| Compound | Symmetry | System | Method | Result | measured |
|---|---|---|---|---|---|
| AgC4N3 | Ima2 | +0.8% biaxial strain in the (010) plane | HSE06+D3(BJ) | theoretical minimum direct energy gap 4.788 eV | - |
| NiAs-type MgTe | P63/mmc | +4.5% biaxial strain in the (0001) plane, other dimensions held | r²SCAN | theoretical minimum direct energy gap 1.739 eV | unstrained MgTe (F-43m): band gap = 3.5 eV (quoted in the Experimental column of Table 1) |
| cubic CSe2 | Pa-3 | at 1 GPa | LDA | theoretical minimum direct energy gap 1.935 eV | - |
| monoclinic C12H6N2O2S2 | P21/c | at 4 GPa | r2SCAN0 | theoretical minimum direct energy gap 2.231 eV | - |
| C10H6Te2 | P-1 | - | EV93 | theoretical minimum direct energy gap 2.278 eV | - |
| β-BeO | - | - | GW (G0W0 from PBE) | theoretical minimum direct energy gap 9.999 eV | BeO (wurtzite, P63mc): band gap = 10.6 eV |
| demicheleite-(Br) (BiSBr) | Pnma | +3.6% biaxial strain in the (010) plane | LDA (VWN) | theoretical minimum direct energy gap 1.904 eV | BiSBr (Pnma): smallest direct gap = 1.97 eV (nanostructure, diffuse reflectance) |
| cubic Cu3LiTe4Zr | P-43m | +3.6% shear strain between [001] and [110] | HSE | theoretical minimum direct energy gap 2.621 eV; median photon energy of the optical transitions 4.970 eV; strain-induced change in total energy 1.628 meV/atom; shear stress 0.562 GPa | - |
| Sr2HgAsSb | Cmc21 | -0.5% biaxial strain in the (001) plane | GW (G0W0 from r2SCAN) | theoretical minimum direct energy gap 0.450 eV | - |
| monoclinic Al6AsN5 | Cm | - | HSE06@PBE | theoretical minimum direct energy gap 2.169 eV | - |
| phenanthrene (C14H10) | - | at 1 GPa | HSE06+D3(BJ) | theoretical minimum direct energy gap 3.525 eV | - |
| monoclinic C4H7I2NS2 | Cc | at 5 GPa | LDA | theoretical minimum direct energy gap 2.196 eV | - |